Simulation summary

| Crystal | Symmetry | System | Functional | Remark | Result |
|---|---|---|---|---|---|
| spinel cadmium indate | Fd-3m | - | r2SCAN | - | shear modulus μ 48 GPa; modulus of elasticity in tension 129 GPa |
| MgB2C2 | Pnnm | (010) surface | HSE06, as a correction to r²SCAN+rVV10 | - | ionization energy (HSE06) 2.44 eV; EA (HSE06) 0.25 eV |
| beta-HfNBr | R-3m | - | r²SCAN+rVV10 | - | ρ 8.23 g/cc; formation energy with respect to competing phases -155 meV/atom; cohesion energy 6.29 eV atom⁻¹ |
| beta′-Cu4Ti | - | - | r2SCAN | - | magnetic moment per atom 0.00 μB per atom |
| monoclinic Ca2P3Pa | C2/m | - | r2SCAN | - | incompressibility 71 GPa |
| Cd4Te6O13Cl6 | P-1 | - | a hybrid's calculation of manganese's light (HSE06 ΔSCF on r²SCAN+U's structure, scaled to measurement) | - | emission energy Eem of Mn²⁺ 1.943 eV |
| triclinic Na2PbO2 (sodium plumbite) | P-1 | - | HSE06 | - | calculated minimum direct energy gap 2.86 eV |
| B-site ordered inverse spinel nickel ferrite | P4122 | ion: O, by: vacancy, directions: 1 | r²SCAN+U (on a learned potential's structures, which DFT didn't relax again where its forces were small, with any size correction from that potential's own relaxations) | here with no correction for the supercell's size | activation energy for oxygen migration by the vacancy mechanism along the most favourable path 0.96 eV |
| orthorhombic AlNO2Zn2 | Cmc21 | - | r²SCAN+rVV10 | - | modulus of elasticity in tension 174 GPa |
| Zn5Se4S | R3m | - | r²SCAN+rVV10 | - | shallow-donor binding energy in the hydrogenic effective-mass approximation 24.4 meV; effective donor Bohr radius aD 32.1 angstrom; static relative permittivity εr screening a point charge 9.2 |
| rhombohedral Au7Ge2K4(0001) | R-3m | - | RPBE | relaxed again to a volume 10% larger than its try's | RPBE ΔE_ads(*H) -0.04 eV |
| tetragonal LaSbZr | I4/mmm | - | r2SCAN | - | surface energy γ of the lowest-energy face in its most stable termination 0.64 J/m^2; work function Φ for the most stable facet and termination 2.23 eV |
| rhombohedral ClCsF2 | R-3m | - | r²SCAN+rVV10 | - | magnetic moment per atom 0.00 μB per atom |
| orthorhombic DyGe2Ni(131) | Cmcm | - | RPBE | - | non-dissociative H2 adsorption energy with the RPBE functional -0.11 eV |
| tetragonal ordered Mg0.2Cd0.8Te | I-4m2 | - | HSE06 | - | calculated VBM–CBM gap 1.86 eV |
| monoclinic B4C (boron carbide) | Cm | Ni interstitial defect | the study of a defect (r²SCAN, against HSE06's band edges) | - | defect formation energy for a midgap Fermi level, minimized over the allowed atomic chemical potentials 3.05 eV; interstitial E_f at EF = Eg/2 (elemental chemical potential) 2.68 eV |